DFT results

cadmium zinc oxide (CdZn5O6) [Cm], ε_biax = -1.5% in the (010) plane by HSE06@PBE => calculated direct band gap 2.083 eV
orthorhombic LiInSe2, ε_biax = -1% in the (010) plane by HSE06@PBE => calculated direct band gap 2.565 eV; vs experiment: unstrained LiInSe2 (Pna21): band gap 2.86 eV
scandium indium nitride (ScInN2) [R-3m] by HSEsol+SOC => calculated direct band gap 3.408 eV
scandium lead sulfide (Sc2PbS4) [Pnma] by r2SCAN => calculated direct band gap 2.110 eV
K6Si2O7 [P21/c], +2.4% uniaxial strain along [010] by HSE06+D3(BJ)-ATM => calculated direct band gap 5.232 eV
cubic double perovskite Ba2BiTaO6, ε_[001] = -1%, uniaxial by HSE06@PBE => calculated direct band gap 3.830 eV; vs experiment: Ba2BiTaO6 (R-3): band gap 3.2 eV (film, 40 nm, optical absorption)
In2B3N5 [Imm2] by PBE+D3 => calculated direct band gap 1.318 eV
Y2NF2Br [P-6m2], at 4.5 GPa by LDA => calculated direct band gap 2.502 eV
β-NaFeO2-type ZnGeN2, sheared by +1.5% between the [001] and [010] axes by HSE06@PBE => calculated direct band gap 3.263 eV; vs experiment: unstrained ZnGeN2 (Pna21): band gap 3.4 eV (direct)
SnSi3O8 [R3m], at 1.5 GPa by PBE => calculated direct band gap 3.115 eV
cubic BaTiO3, ε_[111] = -1%, uniaxial by r2SCANh => calculated direct band gap 2.899 eV; vs experiment: unstrained BaTiO3 (Pm-3m): band gap 3.41 eV (thermal gap from high-temperature equilibrium conductivity (above 600 C), conductivity minimum vs PO2)
Bi3SbTe6 [Pm] by HSEsol => calculated direct band gap 0.421 eV